Simulation summary

aluminum nitride, ε_[11-20] = -4.5%, uniaxial; revPBE+D3; hole conductivity effective mass (directional harmonic mean): 0.803 m_0
ZrSnS4 (P-4m2); SCAN (remark: doubtful: it includes the strain energy of another functional's geometry); enthalpy of formation: -0.89 eV atom⁻¹
orthorhombic InLi3O2 (indium lithium oxide) (Cmme); DFT-PBE; average volume per atom: 14.9 Å³ per atom
K2NiO2 (I4/mmm); DFT-PBEsol; crystallographic density D_x: 2.892 g cm⁻³; mean nearest-neighbour distance: 2.093 angstrom; a: 3.918 angstrom; unit cell dimension c: 12.63 angstrom; avg. NN distance at the K site (5 neighbors): 2.766 angstrom [experiment: a = 3.953, c = 12.838 Å (diffraction)]
tetragonal ordered AgCl0.75Br0.25 (P4/mmm); DFT-PBEsol; enthalpy of formation: -0.27 eV atom⁻¹
cubic intermetallic TiMoAl (F-43m); EAM (force field) (remark: without LO-TO splitting); highest optical phonon frequency at Γ: 187 cm-1
FeZn3O4 (Pmn21); DFT-r2SCAN; maximum site-projected spin moment: 3.640 Bohr magnetons
Heusler MnCo2Si (Fm-3m); SevenNet-l3i5 (machine-learned potential); average volume per atom: 11.2 Å³ per atom [experiment: volume = 11.09 Å³/atom (diffraction)]